Calculated properties

Crystal, Symmetry, System, Functional, Remark, Result, experiment
L12 TiCo3, Pm-3m, -2.4% biaxial strain in the (110) plane, PET-OMat-S (machine-learned potential), without LO-TO splitting, highest optical phonon frequency at Γ 316 cm^-1, -
ordered Sn₀.₂₅Ge₀.₇₅S, No. 6, "(001) biaxial strain, ε = +2.4%", mBEEF, -, theoretical lowest direct bandgap 1.680 eV, "Sn0.25Ge0.75S (Pnma): smallest direct gap 1.43 eV (nanostructure, diffuse reflectance)"
SrPbMg2O2S2, P3m1, -, DFT-HSE06, -, theoretical energy band gap 3.6 eV, -
MgZrRuRh, F-43m, -, rSCAN, -, E_f -0.6 eV atom⁻¹, -
bismuth oxyselenide, No. 139, "(110) biaxial strain, ε = +3%", PET-MAD-S 1.6 (machine-learned potential), -, cell volume per atom 19 A^3/atom, unstrained Bi2O2Se (I4/mmm): volume 18.49 Å³/atom (diffraction)
Cu₂GeSTe₂, No. 8, -, DFT-PBEsol, -, density of states within about 0.4 eV of the Fermi energy 0.301 states/eV per atom; highest Gamma-point phonon wavenumber of the calculated cell 305.3 cm^-1, -
lanthanum dibromide, No. 160, "(0001) biaxial strain, ε = +1.2%", rVV10, -, avg. Fermi velocity v_F 1.013 10⁵ m/s; E_strain 1.737 meV per atom; mean in-plane stress (negative in compression) 0.604 GPa, -
NbMoS₃Se, No. 156, -, DFT (LDA), -, cell volume per atom 18 A^3/atom, -